HSEsol predicts that Cr2B (Fddd) (+1.2% biaxial strain in the (001) plane) has a N(E) within ~0.4 eV of EF of 0.488 states/eV per atom.
r²SCAN gives hexagonal AlMnNb (#194) a N(E) within ~0.2 eV of EF of 0.550 states/eV per atom, a near-EF spin polarization of 2.94 % and a largest single-site spin moment (m_max) of 3.458 Bohr magnetons.
r²SCAN predicts that Cs4CdZnGe2 (C2/m) (+3% biaxial strain in the (001) plane) has an electron band mass of 0.53 mₑ.
PBEsol gives tetragonal ordered Ge₀.₅Sn₀.₅S₀.₅Te₀.₅ (#123) a ΔEf of -0.11 eV atom⁻¹.
MACE-MPA-0 (machine-learned potential) gives tetragonal FeCuRbTe₂ (#119) (remark: not the ground state) a bulk modulus of 24 GPa.
r²SCAN predicts that GaVSe4 (P21212) has a net spin moment of 0.29 μ_B/atom.
r2SCAN+D3(BJ)-ATM predicts that orthorhombic C₂N₂S (#61) (+3% equibiaxial strain in (100)) has a V/N of 17.8 A^3/atom. Experiment gives unstrained C2N2S (Pbca) a volume of 18.88 Å³/atom (diffraction).
AM05 predicts that MnCo3 (P63/mmc) has a N(E) within ~0.2 eV of EF of 1.666 states/eV per atom, a near-EF spin polarization of 35.22 % and a largest single-site spin moment (m_max) of 0.576 Bohr magnetons. Experimentally, Co0.75Mn0.25 (alloy, Fm-3m) has an ordered moment of 0.6 μB (for Co, average moment).
PBEsol predicts that rhombohedral Cr₃Ti₂Hf₂N₇ (#160) (P = 12 GPa) has a N(E) within ~0.4 eV of EF of 0.332 states/eV per atom, a near-EF spin polarization of -16.14 % and a largest single-site spin moment (m_max) of 2.086 Bohr magnetons.
r²SCAN predicts that cubic LiO (#225) has a N(E) within ~0.2 eV of EF of 1.225 states/eV per atom, a mean carrier speed at the Fermi energy of 2.543 10⁵ m/s and a relative total energy (P63/mmc phase taken as zero) of 590.6 meV atom⁻¹.
GW (G₀W₀@r2SCAN) predicts that wolframite-type WMgO₄ (#13) (+0.5% equibiaxial strain in (001)) has a computed electronic band gap of 5.36 eV. In experiments on unstrained WMgO4 (wolframite, monoclinic, P2/c), the band gap is 4.06 eV.
r2SCAN+rVV10 predicts that C5FeO5 (C2/c) (-1% biaxial strain in the (001) plane) has an electron band mass of 3.77 mₑ.